First-principles data

* 2H-indium monoarsenide: PBE+D3(BJ) (remark: doubtful) elastic constant C44 20.17 GPa, νH 0.305, empirical-model Hv 3.604 GPa, polycrystalline longitudinal sound velocity 3.960 km s⁻¹, transverse elastic wave velocity in the polycrystal 2.096 km s⁻¹, θD from elastic constants 227.0 K [experiment: InAs (F-43m): Poisson's ratio 0.282 (isotropic average of measured elastic constants), Knoop hardness 381 kgf/mm² (300 K), longitudinal speed of sound 4.2 km/s, transverse speed of sound 2.35 km/s, Debye temperature 248 K]
* AlV (#123): DFT-PBE elastic constant C44 121.0 GPa
* NbTaC (#164): PET-OMat-S (machine-learned potential) elastic constant C44 74.47 GPa, νH 0.307, polycrystalline longitudinal sound velocity 5.593 km s⁻¹, transverse elastic wave velocity in the polycrystal 2.950 km s⁻¹, θD from elastic constants 406.2 K
* PdMn3 (#187): PET-OMat-S (machine-learned potential) elastic constant C44 69.92 GPa, νH -0.220, polycrystalline longitudinal sound velocity 3.894 km s⁻¹, transverse elastic wave velocity in the polycrystal 2.992 km s⁻¹, θD from elastic constants 412.8 K